Within r2SCAN+rVV10, C₁₁H₁₂ClNO₄ (P-1) is found to have a hull distance of 160 meV/atom, an E_coh per atom of 4.92 eV/atom and a density ρ of 1.59 g/cc. SrYS2 (P4/mmm) was studied in r2SCAN, where its imaginary dielectric function ε_2 (interband only) at 3 eV equals 0.33 and its imaginary dielectric function ε_2 (interband only) at 5 eV equals 4.8. KNa2TiF6 (P1) was studied in HSE06, where its calculated E_g^dir equals 3.40 eV. As2 Bi1 La4 Sb1 (P2/m) was studied in r2SCAN+rVV10, where its elastic stiffness constant C46 equals 18.1 GPa. C₄₄H₂₆ (P-1) was studied in r2SCAN+rVV10, where its average C Bader charge equals -0.03 e and its average H Bader charge equals 0.05 e. Within r2SCAN, Ag1 La5 Ni2 (I4/mcm) is found to have a V/N of 27.5 A^3/atom. Cd1 Cl3 Fr1 (Pm-3m) was studied in r2SCAN+rVV10, where its main component V_zz of the EFG tensor at Fr equals 0.00 ×10²¹ V/m², its main component V_zz of the EFG tensor at Cd equals 0.00 ×10²¹ V/m², its main component V_zz of the EFG tensor at Cl equals 12.9 ×10²¹ V/m², its quadrupole asymmetry parameter for chlorine equals 0.00, its absolute value of the nuclear quadrupole coupling constant of chlorine equals 25.4 MHz and its highest ν_NQR(Cl) equals 12.7 MHz. Within r2SCAN+rVV10, C₄H₁₂Cl₄N₂Pt (Cmce) is found to have a V/N of 11.3 A^3/atom. In the lab, C4H12Cl4N2Pt (Cmce) shows a volume of 11.59 Å³/atom (173 K, diffraction).